First-principles data

| formula | space group | case | method | remark | result | experiment |
|---|---|---|---|---|---|---|
| D019 Fe₃Ga | - | spins up-up-down | PBEsol+SOC | - | magnetic moment 0.27 μB/atom | - |
| MnFe5Co2 | I4/mmm | - | MEAM (force field) | - | shear modulus (Hill average) 76.68 GPa; Young's modulus (Hill average) 203.2 GPa; elastic constant C11 233.1 GPa; elastic constant C12 179.1 GPa; elastic constant C13 169.1 GPa; elastic constant C33 243.0 GPa | - |
| silver bismuth telluride (AgBiTe) | C2/c | - | HSE12 | - | volume 30.8 Å³/atom | - |
| Pt-Pd-Au compound PtPd₂Au | P4/mmm | +1% biaxial strain in the (001) plane | r2SCAN+SOC | - | calculated band gap 0.00 eV | - |
| AlPSe | P2₁/m | - | M11-L | - | hole mass (harmonic mean over directions) 1.073 m_e | - |
| titanium molybdenum sulfide (TiMo₂S₈) | C2/m | on the lattice of ZrMo2S8 | HSE06 | - | calculated band gap 0.00 eV | - |
| strontium zinc silicide (SrZnSi) | P6̄m2 | on the lattice of LaZnSi | PBEsol | - | mean distance to the nearest neighbour 2.688 Å; mean distance from the Sr site to its 12 nearest neighbours 3.238 Å | - |
| barium lutetium bismuth oxide (Ba₂LuBiO₆) | C2/m | - | SCAN | - | electron effective mass 0.35 m_e | - |
| CsMg₄SbAs₂ | P4/mmm | - | CAM-B3LYP | - | calculated band gap 4.20 eV | - |
| indium gallium aluminum antimonide (InGaAl₃Sb₅) | Cm | +0.8% biaxial strain in the (001) plane | r2SCAN | - | volume 30.7 Å³/atom | - |
| Pd₈Si₂Bi | C2/m | - | r2SCAN | - | volume 15.7 Å³/atom | - |
| Cr-Pd-Pt-Ni compound CrPd₂PtNi₄ | P4/mmm | - | LDA | not the ground state | density of states within about 0.2 eV of the Fermi level 1.356 states/eV per atom; spin polarisation near the Fermi level 28.03 %; largest spin moment on one atom 1.386 μB; orbital moment of the most magnetic element 0.002 μB | - |
| Mg-Zr-Pt compound MgZr₂Pt₉ | P4/mmm | on the lattice of MgTi2Pt9 | HSE06 | - | calculated band gap 0.00 eV | - |
| ruthenium gold nickel silicide (RuAuNi₄Si₆) | Pmm2 | - | PBEsol | - | bulk modulus 183 GPa | - |
| C4H4GaI3N2 | P-1 | - | PET-MAD-S 1.6+D3(BJ) (machine-learned potential) | - | formation energy -0.26 eV/atom | - |
| Cr-Pd compound CrPd₂ | Cmcm | - | PBEsol | not the ground state | calculated band gap 0.00 eV | - |
| Z-phase TaCrN | P4/nmm | - | r2SCAN | - | volume 11.0 Å³/atom | - |
| Pd6PTe2 | I4mm | - | LDA | - | density of states within about 0.2 eV of the Fermi level 0.625 states/eV per atom | - |
| Li3BiS4 | I4/mmm | - | HSE06 | doubtful: it includes the strain energy of another functional's geometry | formation energy -0.64 eV/atom | - |
| Pu-Al compound PuAl₂ | P6/mmm | - | PBEsol | not the ground state | lowest optical phonon at the zone centre (negative if imaginary) 163.9 cm⁻¹ | - |
| Tl4MnSnF12 | R-3m | - | r2SCAN | - | formation energy -2.45 eV/atom | - |
| Pd-Co-In compound Pd₃Co₂In₂ | C2/m | +3% biaxial strain in the (100) plane, other dimensions held | PBEsol | doubtful: the average over energy may be far from the value at the Fermi level itself, and can even change the other way | density of states within about 0.2 eV of the Fermi level 0.910 states/eV per atom | - |
| tantalum tin selenide (TaSnSe₂) | P6₃/mmc | - | HISS | - | lowest optical phonon at the zone centre (negative if imaginary) 15.27 cm⁻¹ | - |
| Fe2Co2Si | R-3m | - | r2SCAN | - | lowest optical phonon at the zone centre (negative if imaginary) 230.3 cm⁻¹ | - |
| Cr-Pd compound CrPd₃ | I4/mmm | -1.6% biaxial strain in the (001) plane | WC | - | magnetic moment 0.66 μB/atom | - |
| rorisite (CaFCl) | P4/nmm | +2.4% biaxial strain in the (001) plane | HSE06 | - | calculated smallest direct gap 7.281 eV | - |
| Ti-Pd-Cu compound Ti₄PdCu | P4/mmm | on the lattice of Zr4PdCu | BLYP | - | density of states within about 0.2 eV of the Fermi level 0.950 states/eV per atom | - |
| Cr-Rh-Pd compound CrRhPd₆ | P4/mmm | - | r2SCAN | not the ground state; doubtful | elastic constant C13 150.6 GPa; elastic constant C33 235.4 GPa; elastic constant C44 93.45 GPa; largest spin moment on one atom 3.542 μB; Poisson's ratio (Hill average) 0.332; longitudinal speed of sound in a polycrystal 4.930 km/s | - |
| Ge9Sn | I-4 | +1.6% biaxial strain in the (001) plane, other dimensions held | PBEsol+SOC | - | calculated band gap 0.00 eV | Ge0.9Sn0.1 (alloy, Fd-3m): smallest direct gap = 0.53 eV (film, 59 nm, 82 K, photovoltage spectroscopy) |
| zinc mercury telluride (Zn₂HgTe₃) | P1 | - | HSE06 | - | density 7.096 g/cm³; mean distance to the nearest neighbour 2.694 Å; lattice constant a 4.384 Å; lattice constant b 7.694 Å; lattice constant c 10.80 Å; mean distance from the Te site to its first shell of neighbours 2.729 Å | - |
| BaPbBi2 | Cmcm | on the lattice of BaSnBi2 | r2SCAN | - | mean distance to the nearest neighbour 3.260 Å; mean distance from the Pb site to its 9 nearest neighbours 3.448 Å | - |
| lead zinc tungsten oxide (Pb₂ZnWO₆) | I4/m | at 6 GPa | HSE06 | - | volume 12.4 Å³/atom | - |